Calculated properties

[r²SCAN+SOC] YPt4CuGa2 in P4/mmm: volume = 15.7 Å^3/atom
[DFT (PBEsol)] ZnAlSbTe in R3m: volume = 28.5 Å^3/atom
[DFT (PBEsol)] NiCu3Ag2 in P-3m1, +1% uniaxial strain along [0001]: volume = 13.1 Å^3/atom
[PET-MAD-S 1.6 (machine-learned potential)] YZrCu2Ga2 in P-6m2: volume = 17.8 Å^3/atom
[r²SCAN-L] AgPtCu in P4/nmm: volume = 15.0 Å^3/atom
[DFT (r2SCAN)] TiAu5 in Cmmm, at 10 GPa: volume = 16.4 Å^3/atom
[PET-OMat-S (machine-learned potential)] BaIrGa2 in R-3m: volume = 24.2 Å^3/atom
[hybrid DFT (HSE06)] NiZn2Al6 in P-62m: volume = 15.3 Å^3/atom
[mBEEF] SrMgAl4 in P6/mmm, -1% uniaxial strain along [11-20]: volume = 22.3 Å^3/atom
[DFT (PBEsol)] Zn2Hg4STe5 in P3m1: volume = 30.6 Å^3/atom
[DFT (r2SCAN)] YSc2InN4 in I-4m2, -2.4% biaxial strain in the (001) plane: volume = 12.2 Å^3/atom
[hybrid DFT (HSE06)] Na3UO4 in I4/mmm: volume = 13.4 Å^3/atom
[DFT (PBEsol)] Mg2CdZnSeS3 in Pm: volume = 23.0 Å^3/atom
[DFT-LDA] CaTiF6 in Fm-3m: volume = 16.7 Å^3/atom; vs experimental value: CaTiF6 (R-3m): volume = 16.99 Å³/atom (diffraction)
[MACE-MPA-0 (machine-learned potential)] Rh5Sn in R32: volume = 14.8 Å^3/atom
[DFT (PBEsol)] HfSc3Co2 in Fmm2: volume = 17.7 Å^3/atom